Computed values

* GeSi3O8 [C2], neutral Si vacancy (site 1 of 2), 24-atom cell: HSE06@PBE calculated largest gap near EF 2.711 eV, calculated E_gap (HOMO-LUMO) 2.076 eV, net spin magnetization integrated over the cell 4 Bohr magnetons, largest single-site spin moment (m_max) 0.561 Bohr magnetons
* ZrSnGeSi₃N₈ [No. 160], neutral antisite Ge on the Si sublattice (Ge_{Si}), 28-atom cell: HSE06@PBE calculated largest gap near EF 2.300 eV, calculated E_gap (HOMO-LUMO) 2.300 eV
* silica (SiO₂) [No. 141], Ag substituting for Si (Ag_{Si}), 1 in 10: mBJ calculated largest gap near EF 4.696 eV, calculated E_gap (HOMO-LUMO) 1.351 eV; vs measured: undoped SiO2 (quartz, P3121): band gap = 9.0 eV (approximate)
* Cd₃HgZnSe₅ [No. 1]: r2SCAN+D4 calculated largest gap near EF 0.713 eV, calculated E_gap (HOMO-LUMO) 0.713 eV
* tin dioxide (SnO₂) [No. 61]: HSE06+D3(BJ)-ATM calculated largest gap near EF 2.992 eV, calculated E_gap (HOMO-LUMO) 2.992 eV; vs measured: SnO2 (P42/mnm): band gap = 3.6 eV (n-type)
* InAlO3 [R3c], neutral F interstitial, 40-atom cell: LDA calculated largest gap near EF 2.097 eV, calculated E_gap (HOMO-LUMO) 0.000 eV
* WMoSeTe3 [P3m1], neutral Mo-on-Se antisite, 24-atom cell: LDA calculated largest gap near EF 0.201 eV, calculated E_gap (HOMO-LUMO) 0.000 eV
* Pb₂ZnO₃ [No. 99], Tl substituting for Pb (Tl_{Pb}) (site 1 of 4), 12.5% Tl: HSE03 (remark: doubtful) calculated largest gap near EF 2.136 eV, net spin magnetization integrated over the cell 0.004 Bohr magnetons, largest single-site spin moment (m_max) 0.059 Bohr magnetons
* GaAlO₃ [No. 155], neutral missing Ga atom (v_{Ga}), 40-atom cell: r2SCAN calculated largest gap near EF 3.945 eV, calculated E_gap (HOMO-LUMO) 0.310 eV; vs measured: GaAlO3 (alloy, R-3c): band gap = 6.45 eV (film, XPS energy-loss onset)
* K₂MgH₄ [No. 139], Sr substituting for K (Sr_{K}), under +3.6% of biaxial strain in the (001) plane, 1 in 18: revPBE calculated largest gap near EF 3.463 eV, calculated E_gap (HOMO-LUMO) 0.000 eV
* zinc-blende SiGe [No. 216], C substituting for Ge (C_{Ge}), 6.25% C: r2SCAN calculated largest gap near EF 0.659 eV, calculated E_gap (HOMO-LUMO) 0.659 eV; vs measured: Si0.5Ge0.5 (alloy, amorphous): optical gap = 1.43 eV (film, hydrogenated a-Si,Ge:H, about 50 at.% Ge, magnetron sputtered, Tauc plot)
* lithium hydroxide (LiOH) [No. 129], Pb substituting for Li (Pb_{Li}), under -1% of biaxial strain in the (001) plane, 1 in 8: HSE06 calculated largest gap near EF 1.251 eV, calculated E_gap (HOMO-LUMO) 0.872 eV, net spin magnetization integrated over the cell 0.996 Bohr magnetons, largest single-site spin moment (m_max) 0.397 Bohr magnetons